DFT results

## SnSb2Te4, nanosheet, at an in-plane biaxial strain of +1%
HSE06 results
E_vac − E_VBM: 5.08 eV

## wurtzite magnesium telluride, (11-20) slab, film thickness 11.4 Å
HSE06 results
E_vac − E_VBM: 6.43 eV

## 2H-tin disulfide, nanosheet, N = 2 layers
PBE+D3(BJ) results
E_vac − E_VBM: 6.74 eV
lab value: SnS2 (P-3m1): ionisation energy 6.44 eV (single crystal, 300 K, slight surface contamination, possible band bending, XPS)

## NbVO5 (#8), (010) slab, film thickness 5.6 Å
PBEsol results
E_vac − E_VBM: 6.58 eV

## InGaAl3As5 (R3m), (11-20) surface, 6.2 Å film
PW91 results
E_vac − E_VBM: 5.18 eV

## 3C-silicon carbide, (110) slab, 6.2 Å film with H-terminated surfaces
PBE+D3(BJ) results
E_vac − E_VBM: 5.15 eV

## ordered Hg0.5Zn0.5F2, (100)-cut slab, ~10 Å slab cut parallel to {110} of the tetragonal parent structure, with H occupying the outermost F sites
LDA results
E_vac − E_VBM: 5.91 eV

## CaMg2Bi2 (#164), (0001) slab, film thickness 15.2 Å
PBEsol+D3(BJ) results
E_vac − E_VBM: 3.81 eV

## MgBi2O6 (#136), (100) slab, film thickness 7.3 Å
r2SCAN0 results
E_vac − E_VBM: 9.55 eV

## SiGe (Imm2), (010) surface, 7.9 Å film, hydrogen-capped
HSE06@PBE results
E_vac − E_VBM: 4.92 eV

## GaAl2Sb3 (#156), (11-20) slab, film thickness 6.6 Å
HSE06 results
E_vac − E_VBM: 5.23 eV

## Hf2ZrS6, nanosheet
HSE06@PBE results
E_vac − E_VBM: 6.89 eV

## ordered Hf0.5Zr0.5Se2 (#13), nanosheet, N = 2 layers
rSCAN results
E_vac − E_VBM: 5.95 eV

## ordered Ga0.2Al0.8As (#44), (100) slab, film thickness 6.0 Å
HSE06@PBE results
E_vac − E_VBM: 5.68 eV

## Sn3Ge3SeS2Te3 (#8), (010) slab, film thickness 6.2 Å
HSE06@PBE results
E_vac − E_VBM: 4.71 eV

## Si3N4 (silicon nitride), (0001)-cut slab, ~7 Å thick, outermost N replaced by Sb
PBE results
E_vac − E_VBM: 5.21 eV

## Si2GeN4 (#11), (010) slab, film thickness 4.5 Å
PBE+D3 results
E_vac − E_VBM: 5.94 eV

## rutile TiO2 (P42/mnm), (110) surface, 16.2 Å film
r2SCAN results
E_vac − E_VBM: 7.60 eV
lab value: ionisation energy 8.2 eV ((110) face)

## ordered Bi2Se1.5Te1.5 (#10), nanosheet, N = 2 layers
LDA results
E_vac − E_VBM: 5.54 eV

## CdSe2O5 (#15), (001) slab, film thickness 7.8 Å
PBEsol results
E_vac − E_VBM: 6.60 eV

## cerussite (lead carbonate), (010) slab, film thickness 10.5 Å
PBEsol results
E_vac − E_VBM: 6.76 eV

## B4N3P (#156), (11-20) slab, film thickness 5.4 Å
r2SCAN results
E_vac − E_VBM: 5.30 eV

## orthorhombic lead chloride, (010) slab, film thickness 9.0 Å
PBEsol results
E_vac − E_VBM: 7.03 eV

## wurtzite gallium nitride (#186), (10-10) slab, film thickness 8.4 Å
HSE06@PBE results
E_vac − E_VBM: 6.52 eV
lab value: GaN (P63mc): ionisation energy 7.5 eV (p-type; sum of electron affinity and band gap)